First-principles data

formula & symmetry & system & theory & remark & result & experimental value \\
\hline
triclinic ordered Si0.25Ge0.75SSe & P1 & neutral Ge vacancy (V_Ge) (site 2 of 3), 36-atom supercell & vdW-DF2 & - & theoretical widest DOS gap near the Fermi level EF 0.896 eV; theoretical electronic gap between occupied and empty levels 0.896 eV & - \\
AgCu6 & C2/m & (001) surface, 17.2 Å film & r2SCAN meta-GGA & - & mean distance to the closest neighbouring atom 2.513 angstrom; z_max − z_min of the slab's atomic positions 16.38 angstrom; minimum nearest-neighbour distance 2.458 angstrom & - \\
ilmenite LiNbO3 & - & (10-11) facet, thickness t = 13.0 Å & vdW-DF2 & - & ionization potential (IP) 7.7 eV & - \\
monoclinic K6 O7 Si2 & P2_1/c & - & HSE06 hybrid DFT & - & theoretical widest DOS gap near the Fermi level EF 5.042 eV; theoretical electronic gap between occupied and empty levels 5.042 eV & - \\
Cl1 Na1 & - & S-for-Cl substitution (S_Cl), on 1 of 16 sublattice sites & r2SCAN meta-GGA & - & net μ_spin per cell 0.997 μB; largest local spin magnetic moment μ_spin 0.502 μB & - \\
orthorhombic GeS & - & - & rev-vdW-DF2 & - & cell volume per atom 21 Å3/atom & volume = 20.54 Å³/atom (diffraction) \\
monoclinic ordered CoGe0.5Si0.5 & C2/m & (100) facet, thickness t = 17.3 Å & DFT (PBEsol) & - & density of states N(E) averaged over approximately EF ± 0.2 eV 0.623 states/eV per atom & - \\
hexagonal Hg2 Th1 & P6_3/mmc & (11-20) facet, thickness t = 7.2 Å & r2SCAN meta-GGA & - & theoretical energy gap 0.0 eV & - \\
tetragonal Co1 Fe2 Ni1 & P4/mmm & (110) facet, thickness t = 8.2 Å & DFT-LDA & doubtful: it includes the strain energy of another functional's geometry & surface formation energy 2.5 J/m² & - \\
trigonal ordered Hf0.5Zr0.5SSe & P3m1 & Cl-for-S substitution (Cl_S) (next to 3 Hf), on 1 of 8 sublattice sites & PBE+D3(BJ) & - & theoretical widest DOS gap near the Fermi level EF 0.281 eV; theoretical electronic gap between occupied and empty levels 0.000 eV & - \\
Sc3CdAg2Sn3 & Amm2 & - & r2SCAN meta-GGA & doubtful: it includes the strain energy of another functional's geometry & mixing energy relative to ScAgSn and ScCdSn in the P-62m structure -4.431 meV per atom & - \\
hexagonal Nb1 S1 Se1 & P6_3mc & freestanding sheet, 3-layer stack & PBE+D3(BJ) & doubtful & WF 5.6 eV & - \\
orthorhombic K1 Na1 Te1 & Pnma & (001) facet, thickness t = 14.1 Å & HSE06@PBE & - & theoretical smallest direct gap 2.494 eV & - \\
monoclinic Bi1 I2 Mn2 Sb1 Se4 & Cm & - & DFT-LDA & - & electron effective mass 0.35 m0 & - \\
CuPt-ordered InAs0.5Sb0.5 & - & (11-20) facet, thickness t = 8.9 Å & DFT (PBEsol) & - & theoretical energy gap 0.7 eV & InAs0.5Sb0.5 (alloy, zinc blende, F-43m): band gap = 0.11 eV (film, 5 K, magneto-infrared transmission) \\
orthorhombic Ag1 S3 Ta1 & Cmcm & As-for-S substitution (As_S) (4-fold site), on 1 of 18 sublattice sites & AM05 & doubtful: it includes the strain energy of another functional's geometry & substitutional energy 1.7 eV & - \\